GdRuGe2 in P21/m | MACE-MPA-0 (machine-learned potential) | ΔHf: -0.62 eV atom⁻¹
rock-salt InP | MS0 | ΔHf: 0.07 eV atom⁻¹ [experiment: InP (F-43m): formation enthalpy -75 kJ/mol (298 K, thermochemical tables)]
Ti5ZnGa2 in I4/mmm | r²SCAN | ΔHf: -0.32 eV atom⁻¹
Ag5PdSn2 in R3m | PET-OMat-S (machine-learned potential) | ΔHf: -0.09 eV atom⁻¹
Au2Al2SeTe3 in C2 | GGA-PBEsol | ΔHf: -0.28 eV atom⁻¹
YInTa2O8 in P2 | GGA-PBEsol | ΔHf: -2.89 eV atom⁻¹
Zr2Ti3Cr in R-3m | r²SCAN | ΔHf: 0.08 eV atom⁻¹
VS2 in R3m | SevenNet-l3i5 (machine-learned potential) (remark: doubtful: it includes the strain energy of another functional's geometry) | ΔHf: -0.84 eV atom⁻¹
Pt4GeS4Se in R3m | GGA-PBEsol | ΔHf: -0.07 eV atom⁻¹
Mn2Ni5Co in P3m1 | r²SCAN | ΔHf: 0.03 eV atom⁻¹
Cu6CoNi in P-6m2 | r²SCAN | ΔHf: 0.05 eV atom⁻¹
Fe4Ni2GaGe in P-4m2 | GGA-PBEsol | ΔHf: -0.18 eV atom⁻¹
TaPt4Ni4 in I4/mmm | GGA-PBEsol | ΔHf: -0.28 eV atom⁻¹
BaCo2Si2 in I4/mmm | PET-OMat-S (machine-learned potential) | ΔHf: -0.47 eV atom⁻¹
CoGeOS in P4/nmm | r²SCAN (remark: doubtful: it includes the strain energy of another functional's geometry) | ΔHf: -0.52 eV atom⁻¹
Pt2RuAl4 in R3m | HSE (remark: doubtful: it includes the strain energy of another functional's geometry) | ΔHf: -0.48 eV atom⁻¹
InCu5 in P-3m1 | MACE-MPA-0 (machine-learned potential) | ΔHf: 0.22 eV atom⁻¹
BaNb7O9 in P4/mmm | BEEF-vdW (remark: doubtful: it includes the strain energy of another functional's geometry) | ΔHf: -2.31 eV atom⁻¹
Ba4SSe3 in R-3m | PET-MAD-S 1.6 (machine-learned potential) | ΔHf: -2.43 eV atom⁻¹
AgInOS in P21/c | GAM | ΔHf: -0.65 eV atom⁻¹
Cu2CaSiTe4 in I-42m | r²SCAN | ΔHf: -0.48 eV atom⁻¹
Mg4La2PtCd in Amm2 | PET-OMAD-S (machine-learned potential) | ΔHf: -0.39 eV atom⁻¹
Pt2Si3 in P63/mmc | rSCAN | ΔHf: -0.51 eV atom⁻¹
chalcopyrite CuGaTe2 in I-42d | HSE (remark: doubtful: it includes the strain energy of another functional's geometry) | ΔHf: -0.43 eV atom⁻¹ [experiment: formation enthalpy -168.2 kJ/mol, or -0.4358 eV/atom]